Computed values

wurtzite InSb (space group P6$_{3}$mc) (ε_[0001] = -1.2%, uniaxial) was studied in PBEsol, where its energy relative to the unstrained cell equals 1.195 meV/atom and its uniaxial stress, positive in tension equals -0.915 GPa. GaIn$_{5}$P$_{4}$Sb$_{2}$ (space group Cm) (under biaxial strain of +1.6% in the (001) plane) was studied in r2SCAN, where its longest distance from Ga to its first shell of neighbours equals 2.652 Å and its strain normal to the (001) plane equals -1.320 %. Within r2SCAN, Ga$_{3}$Zn (space group P4/mmm) (under uniaxial strain of +1.5% in the [110] direction, other dimensions fixed) is found to have a density of states within about 0.2 eV of the Fermi level of 0.375 states/eV per atom, a mean Fermi velocity of 12.50 10⁵ m/s and a uniaxial stress, positive in tension of 1.540 GPa. WAlCu (space group I4mm) was studied in vdW-DF-cx, where its calculated band gap equals 0.0 eV. K2PdHg2Cl8 (space group C2/m) was studied in HSE06, where its lattice constant a equals 11.36 Å, its lattice constant b equals 6.914 Å, its lattice constant c equals 10.12 Å, its density equals 3.789 g/cm³, its mean distance to the nearest neighbour equals 2.467 Å and its β of the conventional cell equals 106.5 °. Within r2SCAN, AgAlSe2 (space group P-4m2) is found to have an onset of strong absorption (10 per μm) of 3.260 eV, a reflectance at 589 nm of 21.11 %, a refractive index at 589 nm of 2.693, an extinction coefficient at 589 nm of 0.129, a refractive index at 193 nm of 2.362 and an extinction coefficient at 193 nm of 1.843. When AgAlSe2 (chalcopyrite, I-42d) is measured, the refractive index is 2.47. Within PBEsol, BaSmPt4 (space group F-43m) is found to have a magnetic moment of 1.0 μB/atom. Within PBEsol, Au$_{3}$Ti$_{4}$ (space group I4/mmm) is found to have a formation energy of -0.4 eV/atom. Within MS-PBEl, BiAuPd$_{5}$ (space group P4/mmm) is found to have a volume of 17 Å³/atom. Within r²SCAN+D3(BJ), C18H14O2Se2 (space group P-1) (remark: without LO-TO splitting) is found to have a highest zone-center phonon of 3185 cm-1. Within LAK, Ce2Ni4InSi3 (space group P-4m2) (remark: doubtful: it includes the strain energy of another functional's geometry) is found to have a formation energy of -0.6 eV/atom. Within PET-OMat-S (machine-learned potential), ScNi3Ga2 (space group P63/mmc) (-2% uniaxial strain along [0001]) is found to have an energy relative to the unstrained cell of 2.575 meV/atom and a uniaxial stress, positive in tension of -3.082 GPa. NaS (space group Cmce) (+1.5% shear strain between [100] and [010]) was studied in vdW-DF-cx, where its electron effective mass equals 0.63 m_e. Within SCAN+rVV10, LaSb (space group P4/mmm) is found to have an energy relative to the Pm-3m structure of -49.04 meV/atom. Within HSE06+D3(BJ), C$_{6}$H$_{18}$B$_{3}$Cl$_{6}$N$_{3}$Ge$_{3}$ (space group R3c) (in the C$_{6}$H$_{18}$B$_{3}$Cl$_{6}$N$_{3}$Si$_{3}$ lattice) is found to have a calculated smallest direct gap of 6.181 eV. Mo$_{2}$Al$_{3}$Nb$_{4}$ (space group P$\bar{3}$m1) was studied in HSE06 (remark: without LO-TO splitting), where its highest zone-center phonon equals 324 cm-1. Within vdW-DF-C09, BiFeCu (space group P4/nmm) (ε_[001] = -0.8%, uniaxial) is found to have a magnetic moment of 0.8 μB/atom. Within r2SCAN, Ni$_{2}$Rh$_{5}$Hf (space group I4/mmm) is found to have a volume of 14 Å³/atom. Se (space group R$\bar{3}$m) was studied in rVV10, where its volume equals 27 Å³/atom. Experiment gives Se (P21/c) a volume of 30.28 Å³/atom (diffraction). Within PBEsol, Ti$_{2}$Al$_{2}$O$_{7}$ (space group C2/c) (remark: doubtful) is found to have a hole mass (harmonic mean over directions) of 2.803 m_e. C$_{2}$H$_{6}$Zn (space group P2$_{1}$/c) (at 2 GPa) was studied in LDA, where its electron effective mass equals 1.74 m_e. AgTi (space group Pm$\bar{3}$m) was studied in PET-OMat-S (machine-learned potential), where its shear modulus (Hill average) equals 24.30 GPa, its Young's modulus (Hill average) equals 67.65 GPa, its energy relative to the P4/mmm structure equals 54.44 meV/atom and its Poisson's ratio (Hill average) equals 0.392. Within HSE06, InGa$_{2}$PAs$_{2}$ (space group P3m1) (under biaxial strain of +1.5% in the (0001) plane) is found to have a calculated band gap of 0.9 eV. scheelite-type BaWO4 (space group I41/a) was studied in r2SCAN (remark: doubtful), where its electron effective mass equals 1.72 m_e. Within HSE06@PBE, a two-dimensional (2D) nanosheet of MoWS$_{3}$Te (biaxial strain ε$_{∥}$ = +1.6%) is found to have a calculated smallest direct gap of 1.733 eV. Co7Pb (space group I4/mmm) was studied in r²SCAN+SOC, where its density of states within about 0.2 eV of the Fermi level equals 0.902 states/eV per atom, its largest spin moment on one atom equals 1.844 μB and its largest orbital moment on one atom, in size equals 0.081 μB. Within r²SCAN+D3(BJ), C$_{6}$H$_{2}$Br$_{2}$N$_{2}$O (space group P2$_{1}$2$_{1}$2$_{1}$) (at 2 GPa) is found to have a hole mass (harmonic mean over directions) of 6.008 m_e. Ni$_{3}$PdCo$_{3}$Fe$_{7}$ (space group P4mm) was studied in PBEsol, where its bulk modulus equals 114 GPa. Rh2TiGe (space group Fm-3m) was studied in vdW-DF3-opt2, where its density of states within about 0.2 eV of the Fermi level equals 1.350 states/eV per atom and its mean Fermi velocity equals 1.704 10⁵ m/s. Cr3Au (space group Pm-3n) was studied in BEEF-vdW, where its volume equals 13 Å³/atom. Within r2SCAN, Sc2Ni9Ga (space group P4/mmm) (+2.4% biaxial strain in the (001) plane) is found to have a density of states within about 0.4 eV of the Fermi level of 0.630 states/eV per atom, a spin polarisation near the Fermi level of -54.64 % and a largest spin moment on one atom of 0.444 μB. Within r2SCAN, Ti3V3MoFe (space group R-3) is found to have a lattice constant a of 7.032 Å, a lattice constant c of 16.09 Å, a density of 6.480 g/cm³ and a mean distance to the nearest neighbour of 2.408 Å.